DFT results

rhombohedral chromium trichloride (R-3), neutral v_{Cr}, calculated in a cell of 32 atoms; r2SCAN+rVV10; calculated maximum gap around the Fermi energy 1.900 eV; calculated HOMO-LUMO gap 0.062 eV; vs observed: undoped CrCl3 (R-3): optical gap = 1.76 eV (single crystal, low-temperature absorbance)
WMoS3Se (Cm), ultrathin sheet, 2-layer; DFT (PBE) (remark: doubtful); electron affinity 4.60 eV
RbAuS, (100)-oriented slab, thickness of about 10 Å, with substitution of the outermost Au by Hg; DFT (PBEsol); average distance from each atom to its closest neighbor 2.793 Å; substituent–host NN distance in the slab 2.666 Å
ScInGa2O6 (P-3m1); SevenNet-l3i5 (machine-learned potential); volume per atom 11.6 A^3/atom
Si3GeSn2 (P3m1), (11-20) surface, 8.3 Å film, hydrogen-capped; PBE+D3; electron affinity 3.41 eV
GeSiO4 (C2), N substituting for O (site 2 of 5), 1 in 24; DFT (PBEsol) (remark: doubtful); maximum local spin moment 0.505 μ_B
Sc4O3S3 (R32), neutral Sc_{i}, 30-atom simulation cell, with respect to the elemental phases; DFT (r2SCAN); formation energy -0.13 eV
CuAu-ordered GaAs0.5P0.5; MACE-MPA-0 (machine-learned potential); Debye characteristic temperature from elastic data 355.1 K
HfTiMo2Si4 (Pmm2), Ge_{Si} (next to 2 Hf, 3 Mo, 6 Si and 1 Ti), 12.5% Ge substitution; DFT (PBE); electronic density of states near the Fermi level (within about 0.4 eV) 0.609 states/eV per atom
PbSn3O4 (Pmm2), ultrathin sheet, 1L; DFT-LDA (remark: doubtful); electron affinity 3.09 eV
NiPb3P4 (I-42m), (100) face, d_slab = 8.9 Å; DFT (PBE); average distance from each atom to its closest neighbor 2.393 Å; slab thickness between the outermost nuclei 7.468 Å; shortest interatomic contact 2.138 Å
CdI2-type hafnium disulphide; PBE0@PBE; calculated minimum direct band gap 3.581 eV
Mo2SSe2Te (P3m1), As_{Te} (site 2 of 2), 1/6 substitution; MACE-MPA-0+D3(BJ) (machine-learned potential); ΔE_sub 0.17 eV
ordered Hf0.5Zr0.5Al3 (I4mm), (100) face, d_slab = 9.9 Å; PET-OMat-S (machine-learned potential); specific surface energy 1.61 J/m^2
WMoGe2Si2 (C2/m), (100) face, d_slab = 12.1 Å; PET-MAD-S 1.6 (machine-learned potential); specific surface energy 1.64 J/m^2
TlBiSeTe (R3m), (11-20) face, d_slab = 4.4 Å; DFT (r2SCAN); electron affinity 3.46 eV
PdPtGeSi (Pmn2_1); PET-OMat-S (machine-learned potential); volume per atom 16.0 A^3/atom
Li2Sn5 (P4/mbm), (100) face, d_slab = 15.3 Å; RPBE (remark: doubtful: it includes the strain energy of another functional's geometry); specific surface energy 0.37 J/m^2
W2Mo3S3Se7 (Cm), neutral v_{W} (next to 2 S and 4 Se), 30-atom simulation cell, with respect to the elemental phases; r2SCAN+D3(BJ); formation energy 5.48 eV
ordered AlP0.25As0.75 (Pmm2), S_{P}, 1-in-4 doping, with -2.4% equibiaxial strain parallel to (001); DFT-LDA (remark: doubtful); total spin moment ms of the cell 0.000 μ_B; maximum local spin moment 0.000 μ_B
ordered GaAs0.75P0.25 (Cm), neutral P_{As} (site 3 of 3), calculated in a cell of 32 atoms; HSE06@PBE; calculated maximum gap around the Fermi energy 1.546 eV; calculated HOMO-LUMO gap 1.546 eV; vs observed: GaAs0.75P0.25 (alloy, F-43m): band gap = 1.72 eV (film, photoluminescence)
WMoGeSi3 (P4mm), Nb_{Mo}, 1/4 substitution; MACE-MPA-0 (machine-learned potential); ΔE_sub 0.22 eV
Li3Cl2Br (I4/mmm); r2SCAN+D3(BJ); B0 35 GPa
ZrTiO4 (Pmc21), (110) surface, 10.7 Å film; MACE-MPA-0 (machine-learned potential) (remark: doubtful); specific surface energy 0.47 J/m^2
Mg2CdZnO4 (P3m1); PBE+D3; calculated maximum gap around the Fermi energy 1.058 eV; calculated HOMO-LUMO gap 1.058 eV
SrBiS2F (P4/nmm), ultrathin sheet, 2-layer; SevenNet-l3i5+D3(BJ) (machine-learned potential); cleaving energy 0.68 J/m^2
Fe2SnSi (P-6m2); DFT (PBEsol); electronic density of states near the Fermi level (within about 0.4 eV) 0.931 states/eV per atom; spin polarisation in the vicinity of the Fermi level -58.97 %; maximum local spin moment 1.141 μ_B
ordered CdAs1.5P0.5 (C2); DFT (PBEsol); formation energy per atom -0.04 eV/atom
rhombohedral graphite (carbon) (R-3m), ultrathin sheet, 4-layer; non-SCC DFTB+LJ (tight binding) (remark: doubtful: it includes the strain energy of another functional's geometry); cleaving energy 0.63 J/m^2
RbTlTe (Pnma), (010) surface, 7.7 Å film; r2SCAN+D3(BJ) (remark: doubtful: it includes the strain energy of another functional's geometry); specific surface energy 0.28 J/m^2
antimony triselenide (Pnma); PET-MAD-S 1.6 (machine-learned potential) (remark: doubtful: it includes the strain energy of another functional's geometry); formation energy per atom -0.26 eV/atom; vs observed: formation enthalpy = -127.6 kJ/mol (orthorhombic, 298 K)
Ga5AlN3P3 (P3m1), neutral v_{Ga} (site 5 of 5), 48-atom simulation cell, with respect to the elemental phases; DFT (PBEsol) (remark: doubtful); formation energy 4.18 eV